Computed values

At the PBEsol level, indium(I) selenide (space group Fmm2) (under 1.5 GPa) shows a calculated band gap Eg of 0.0 eV.

At the PBEsol level, NbAg2 (space group P6/mmm) shows a V/N of 17 A^3/atom.

At the PET-OMat-S+D3(BJ) (machine-learned potential) level, HP1-silicon disulfide (space group P2₁/c) shows a V/N of 22 A^3/atom. Measurements on SiS2 (I-42d) find a volume of 21.34 Å³/atom (diffraction).

At the LDA level, BaSn₂Te₃ (space group P-3m1) (P3m1 ordering, 33% unlike pairs) (remark: doubtful: it includes the strain energy of another functional's geometry) shows a ΔHf of -0.8 eV/atom.

According to LDA, CI₃F (space group Pnma) (under 6 GPa) has a harmonic mean of the directional hole effective masses of 0.797 m₀.

According to SevenNet-0 (machine-learned potential), MgTiAg₄ (space group Cmmm) (remark: without LO-TO splitting) has a highest Γ-point phonon frequency of 216 cm^-1.

At the HSE06+D3(BJ) level, Pd3TeS3Se2 (space group P3m1) shows a calculated band gap Eg of 0.0 eV.

At the PBEsol level, manganese(II) nitride (space group I4/mmm) ((001) in-plane biaxial strain of +1%) (remark: not the ground state) shows an ε⊥ (normal to the (001) plane) of -0.656 %.

At the r2SCAN level, Pd₂CuGa (space group P4/mmm) ((001) in-plane biaxial strain of -1.6%) (remark: without LO-TO splitting) shows a highest Γ-point phonon frequency of 232 cm^-1.

According to TM, Ti4ZrSe10 (space group P-3m1) (+0.75% shear strain between [1-100] and [11-20]) has an electronic density of states near the Fermi level (within about 0.4 eV) of 0.328 states/eV per atom.

At the PBEsol level, SrMgO₄ (space group C2) ((100) in-plane biaxial strain of +0.5%) shows a harmonic mean of the directional hole effective masses of 1.766 m₀, a median optical excitation energy of 9.435 eV, an energy difference ΔE with respect to the unstrained lattice of 0.236 meV/atom and an average of the two in-plane principal stresses (tension taken as positive) of 0.941 GPa.

At the PET-OMat-S (machine-learned potential) level, Al₇NSb₆ (space group I-4m2) (remark: without LO-TO splitting) shows a highest Γ-point phonon frequency of 371 cm^-1.